DFT results

* rock-salt BaSe, -0.5% (001) biaxial strain: HSE06@PBE computed band gap 2.69 eV [expt.: unstrained BaSe (Fm-3m): band gap = 3.6 eV]